Computed values

Calculations on CsMg4PAs2 (#123) (+1% biaxial strain in the (100) plane) with HSE06 yield a computed band gap of 1.98 eV.
Calculations on TiHf4AlC2 (titanium hafnium aluminum carbide) (#187) with r2SCAN yield a computed band gap of 0.00 eV.
With B3PW91, we obtain for BeCdSe2 (P-4m2) (+1% biaxial strain in the (001) plane) a computed band gap of 2.83 eV.
With HISS, we obtain for Ru3Cu2Al5 intermetallic (#123) a computed band gap of 0.00 eV.
With r²SCAN+D4, we obtain for Bi2Sb2SSeTe4 (#8) a computed band gap of 0.63 eV.
With PBEsol+DMFT, we obtain for Ir2Ru intermetallic (#71) a computed band gap of 0.00 eV.
Calculations on Sr2OBr2 (#72) with HSE06 yield a computed band gap of 4.72 eV.
Calculations on Ga2AlN2P (#156) (-2% biaxial strain in the (11-20) plane) with LAK yield a computed band gap of 0.00 eV.
With r²SCAN+SOC, we obtain for NbVC (niobium vanadium carbide) (#11) a computed band gap of 0.00 eV.
Calculations on CaHe2TiF6 (Fm-3m) with HSE06 yield a computed band gap of 7.13 eV.
Calculations on InAl4Sb5 (I-4) (on the lattice of GaAl4Sb5) with evGW0@r²SCAN yield a computed band gap of 1.70 eV.
With HSE06+D3(BJ), we obtain for Sb2Se2Te (#160) (-3% uniaxial strain along [0001]) a computed band gap of 0.31 eV.
Measurements on MnGa4 (Im-3m) find a band gap of 0 eV (a metal, no gap). With rVV10, we obtain for MnGa4 intermetallic (#229) a computed band gap of 0.00 eV.
With HSE06, we obtain for Ga2SeSTe (#9) a computed band gap of 2.79 eV.
With r2SCAN, we obtain for TiPdNiGa intermetallic (#216) a computed band gap of 0.00 eV.
With optB88-vdW, we obtain for Ag2AuTlTiTe4 (#111) a computed band gap of 0.75 eV.
With GAM, we obtain for HfZr2GeO8 (#35) (on the lattice of HfTi2GeO8) a computed band gap of 2.99 eV.
With LDA, we obtain for CuSe (C2/m) (remark: doubtful: it relaxed to a cell whose proportions differ from the given one's by over 8%) a computed band gap of 0.00 eV.
With evGW0@r²SCAN, we obtain for TlNbO4 (thallium niobium oxide) (#13) a computed band gap of 3.69 eV.
With HSE06, we obtain for Ta2Se3 (tantalum selenide) (#11) (-3% biaxial strain in the (010) plane) a computed band gap of 0.00 eV.
Calculations on CsKRb2Mg4P4 (#107) with PBE0 yield a computed band gap of 2.92 eV.
With optB86b-vdW, we obtain for Cs3KH4O4 (#1) a computed band gap of 3.69 eV.
Calculations on NaHSe (#160) with r²SCANh yield a computed band gap of 3.77 eV.
With HSE06+D3(BJ), we obtain for Hf5S3Se5Te2 (#156) (+4.5% biaxial strain in the (0001) plane, other dimensions held) a computed band gap of 0.61 eV.